Q: What does rSCAN give for monoclinic TiSi$_3$O$_8$ in P2/m?
A: The calculated E$_g$ (direct) is 1.572 eV.

Task: estimate the B3LYP result for NaNbO3 in R3c.
Answer: calculated E$_g$ (direct) 4.548 eV
Measurements on NaNbO3 (Pbcm) find a smallest direct gap of 4.45 eV (295 K, spectroscopic ellipsometry).

Task: estimate the PW91 result for orthorhombic InVO$_4$ in Cmmm.
Answer: mean atomic volume 12 Å³ per atom
When InVO4 (Cmcm) is measured, the volume is 13.53 Å³/atom (diffraction).

Task: estimate the MACE-MPA-0 (machine-learned potential) result for HfNiSi2 in P4/mmm.
Answer: elastic constant C$_{44}$ 79.30 GPa